With PBEsol, we obtain for Mg2Pt5Zn3 (Pmmm) a volume per atom of 14.5 Å3/atom.
Experiment gives As2O3 (P21/c) a volume of 15.30 Å³/atom (diffraction). With HSE06+D3, we obtain for claudetite II (As2O3) a volume per atom of 15.9 Å3/atom.
With r2SCAN, we obtain for BaCu2O4 (I41/a) a volume per atom of 13.3 Å3/atom.
With r2SCAN, we obtain for Hg2GeTe4 (I-4) a volume per atom of 33.6 Å3/atom.
With r2SCAN, we obtain for La2SeF4 (R-3m) a volume per atom of 16.8 Å3/atom.
With r2SCAN, we obtain for Hg2Nb2O6Se (I-42d) a volume per atom of 14.7 Å3/atom.
With r2SCAN+rVV10, we obtain for TaP2 (C2/m) a volume per atom of 15.8 Å3/atom.
With HSE06+D3, we obtain for Ca3AsI3 (Pm-3m) a volume per atom of 32.6 Å3/atom.
Calculations on K2Zn(CO3)2 (P-4) with r2SCAN yield a volume per atom of 18.3 Å3/atom.
Calculations on CaZnGeH (P4/nmm) with r2SCAN yield a volume per atom of 16.4 Å3/atom.
Calculations on TlSr2SbO6 (R-3) with r2SCAN yield a volume per atom of 14.0 Å3/atom.
Calculations on La2Ru2I (P63/mmc) with PBEsol yield a volume per atom of 27.8 Å3/atom.
With r2SCAN, we obtain for TlBa4S5 (I4/m) a volume per atom of 31.9 Å3/atom.
Calculations on Zr4Ni4Sn3Sb (P-43m) with r2SCAN yield a volume per atom of 19.0 Å3/atom.
Calculations on IClF2 (Pnma) with r2SCAN+D4 yield a volume per atom of 23.2 Å3/atom.
With r2SCAN, we obtain for Y2H2Se (P-3m1) a volume per atom of 16.6 Å3/atom.
With r2SCAN, we obtain for Na2PdTeSe (Cmc21) a volume per atom of 24.8 Å3/atom.
Calculations on NiZrTe5 (Cmcm) with r2SCAN+rVV10 yield a volume per atom of 27.2 Å3/atom.
As measured, BiOBr (P4/nmm) has a volume of 20.64 Å³/atom (diffraction). Calculations on tetragonal BiOBr with r2SCAN yield a volume per atom of 21.9 Å3/atom.
Calculations on Zr(HPO4)2 (I41cd) with r2SCAN yield a volume per atom of 13.3 Å3/atom.
In experiments on RbNbO3 (P-1), the volume is 17.27 Å³/atom (diffraction). With HSE06, we obtain for RbNbO3 (R3m) a volume per atom of 13.7 Å3/atom.
With r2SCAN+U, we obtain for delafossite AgCoO2 (R-3m) a volume per atom of 10.9 Å3/atom.
With r2SCAN+rVV10, we obtain for NaGeAs (P63mc) a volume per atom of 23.1 Å3/atom.
Calculations on ordered Hg0.5Zn0.5S (I-42d) with r2SCAN+rVV10 yield a volume per atom of 22.2 Å3/atom.